Computed values

In experiments on BeO (P63mc), the volume is 6.90 Å³/atom (diffraction). With PBEsol+D3(BJ), we obtain for wurtzite BeO an average volume per atom of 7 A^3/atom.
Calculations on Nb10Se3O (No. 38) with r2SCAN+D3(BJ) yield an average volume per atom of 18 A^3/atom.
Calculations on CoSnO3 (No. 148) with rigid-ion Morse (force field) yield an average volume per atom of 11 A^3/atom.
With DFT-PBEsol, we obtain for Mg3CdS3Se (Pmmm) an average volume per atom of 19 A^3/atom.
Calculations on SnTeS (P42mc) with rVV10 yield an average volume per atom of 32 A^3/atom.
Experimentally, Nb3Ga (Pm-3n) has a volume of 17.21 Å³/atom (diffraction). Calculations on A15 Nb3Ga (Pm-3n) with DFT-PBEsol yield an average volume per atom of 17 A^3/atom.
Calculations on NbPtAg3Pd (No. 6) with DFT-HSE06 yield an average volume per atom of 17 A^3/atom.
Calculations on InAl4BP6 (No. 8) with DFT-PBEsol yield an average volume per atom of 20 A^3/atom.
With DFT-r2SCAN, we obtain for Pb6Se5Te (No. 12) an average volume per atom of 30 A^3/atom.
With r2SCAN+D3(BJ), we obtain for ordered InTe0.5Se0.5 (No. 164) an average volume per atom of 33 A^3/atom.
With DFT-PBEsol, we obtain for Pd2Rh2Ni (No. 8) an average volume per atom of 13 A^3/atom.
Experimentally, Au (P63/mmc) has a volume of 17.77 Å³/atom (diffraction). With EAM (force field), we obtain for 2H-Au an average volume per atom of 17 A^3/atom.
With DFT-r2SCAN, we obtain for monoclinic CoSb2 (P21/c) an average volume per atom of 20 A^3/atom.
With DFT-PBEsol, we obtain for Ba2SrMgSi2 (No. 26) an average volume per atom of 31 A^3/atom.
With EAM (force field), we obtain for Co2Pt2Ni5 (No. 12) an average volume per atom of 11 A^3/atom.
With MEAM (force field), we obtain for MnFeNi2 (No. 160) an average volume per atom of 12 A^3/atom.